Simulation summary

Crystal	Symmetry	Case	Functional	Remark	Result	lab value
ZrRhPdPt	Pmmm, #47	-	HSE	-	minimum optical phonon frequency ω_min at the Γ point (imaginary modes negative) 127.0 cm-1	-
Pt6GaSb	Fm-3m	-	SG4	-	DOS near E_F (about ±0.2 eV) 0.428 states/eV per atom; Voigt–Reuss–Hill shear modulus 66.37 GPa; modulus of elasticity (Hill average) 182.4 GPa; elastic modulus C11 308.9 GPa; elastic modulus C12 208.2 GPa; elastic modulus C44 79.84 GPa	-
AsSBr	P-1, #2	at p = 2 GPa	rVV10	-	maximum first-shell bond length around arsenic 3.001 Å; ΔV/V -6.250 %	-
AuSbS	Pmn21, #31	-	r²SCAN	doubtful: it relaxed to a cell whose proportions differ from the given one's by over 8%; without LO-TO splitting	top zone-centre optical mode 297 cm-1	-
KTaO3	Cmmm	-	TM	-	ΔE relative to Pm-3m 45.01 meV/atom	-
CoNiCuSn2	P3m1	-	CHGNet 0.3.0 (machine-learned potential)	-	volume per atom 16 Å^3/atom	-
WZr2S3Se3	P3m1	-	GFN1-xTB (tight binding)	doubtful: it relaxed to a cell whose proportions differ from the given one's by over 8%; without LO-TO splitting	top zone-centre optical mode 293 cm-1	-
ZrSn2Se6	C2/m, #12	-	rVV10	-	K_0 34 GPa	-
YRh2Sn	I4/mmm, #139	+4.5% shear, axes [110] and [001]	PET-OMAD-S (machine-learned potential)	without LO-TO splitting	top zone-centre optical mode 210 cm-1	-
WRh3	P63/mmc, #194	-	r²SCAN	doubtful	DOS near E_F (about ±0.2 eV) 0.734 states/eV per atom	-
CsKCd2SPo2	Cm, #8	(001) biaxial strain, ε_∥ = +3.6%, ε_⊥ = 0	HSE	-	computed band-gap energy 1.6 eV	-
NbNi2Ga	Fm-3m, #225	at the lattice parameters of VNi2Ga	r²SCAN	-	DOS near E_F (about ±0.2 eV) 0.508 states/eV per atom; average electron speed at the Fermi level 3.703 10⁵ m/s; maximum spin magnetic moment on a single atom 0.000 μ_B	-
Ca2AuB	R3m, #160	-	GGA-PBEsol	-	basal-plane ρ_e-ph at room temperature 22.71 uOhm cm; phonon-limited resistivity along the c axis at room temperature 64.61 uOhm cm; electron-phonon coupling constant λ 0.399; electronic MFP λ_e (T = 300 K) 6.383 nm	-
HfAuIn	F-43m	-	PET-MAD-S 1.6 (machine-learned potential)	-	volume per atom 22 Å^3/atom	-
Co2Cd2Ge	P-3m1, #164	-	HSE	-	minimum optical phonon frequency ω_min at the Γ point (imaginary modes negative) -171.2 cm-1	-
ordered Mg0.5Zn0.5O	R3m, #160	-	DFT-LDA	-	volume per atom 11 Å^3/atom	-
MoS3	P4/ncc, #130	-	r2SCAN+rVV10	doubtful: it includes the strain energy of another functional's geometry	formation energy per atom -0.5 eV per atom	MoS3 (phase not stated): formation enthalpy = -61.2 kcal/mol (298 K)
Li3NbSeTe3	R3m, #160	-	PET-OMat-S (machine-learned potential)	-	formation energy per atom -0.7 eV per atom	-
TiRh3	Pm-3m, #221	+1.5% uniaxial deformation along [111]	r²SCAN	-	volume per atom 14 Å^3/atom	unstrained TiRh3 (Pm-3m): volume = 13.96 Å³/atom (diffraction)
Ca2Pt3Sn	R-3m, #166	-	GGA-PBEsol	-	K_0 124 GPa	-
Na3AgBr3I	Cm	-	HSE	doubtful: it includes the strain energy of another functional's geometry	enthalpy of mixing ΔH_mix from the I-42m end members Ag4Br3I and Na4Br3I -0.607 meV/atom	-
ScYSe3	P21/m, #11	-	HSE	-	D_calc 4.555 g/cm^3; average nearest-neighbor distance 2.700 Å; cell parameter a 6.732 Å; lattice parameter b 3.997 Å; c lattice constant 10.21 Å; β angle of the conventional unit cell 100.2 degrees	-
Fr2Mn2BrCl5	Amm2	-	r2SCAN+rVV10	not the ground state	maximum spin magnetic moment on a single atom 4.543 μ_B	-
Ge2STeSe2	Cm	-	rVV10	-	volume per atom 30 Å^3/atom	-